Simulation summary

MACE-MPA-0 (machine-learned potential) predicts that CuNbO3 (R-3c, #167) has a V/N of 11.6 Å3/atom. As measured, CuNbO3 (C2/m) has a volume of 13.54 Å³/atom (diffraction).
SevenNet-0 (machine-learned potential) predicts that CsCl-type RuSi (Pm-3m, #221) has a V/N of 12.7 Å3/atom.
PBE+D3(BJ) predicts that BiSbSeTe2 (C2/m, #12) has a V/N of 30.8 Å3/atom.
PET-OMat-S (machine-learned potential) predicts that fluorite-type CoSi2 (Fm-3m, #225) has a V/N of 12.8 Å3/atom. When it is measured, the volume is 12.87 Å³/atom (diffraction).
PBEsol predicts that Pt2GeSi (Pmn21) has a V/N of 15.6 Å3/atom.
PBE+D3(BJ) predicts that PbI2 (P63mc, #186) has a V/N of 41.9 Å3/atom. Experimentally, PbI2 (R-3m) has a volume of 41.84 Å³/atom (diffraction).
r2SCAN predicts that SiGeN2O (P21, #4) has a V/N of 12.8 Å3/atom.
optB88-vdW gives PtS2 (P-3m1, #164) (remark: doubtful: it relaxed to a cell whose proportions differ from the given one's by over 8%) a V/N of 18.8 Å3/atom. Experiment gives it a volume of 18.26 Å³/atom (diffraction).
PBE predicts that SrGa2H2 (P-3m1, #164) has a V/N of 16.1 Å3/atom. In the lab, it shows a volume of 15.71 Å³/atom (diffraction).
SevenNet-0 (machine-learned potential) gives MgZnNi4O8 (I-4, #82) a V/N of 10.3 Å3/atom.
PBEsol predicts that NiAs-type NiTe has a V/N of 17.7 Å3/atom. As measured, NiTe (P63/mmc) has a volume of 18.45 Å³/atom (diffraction).
PBE+D3 predicts that Zn6Te2SSe3 (C2, #5) has a V/N of 24.2 Å3/atom.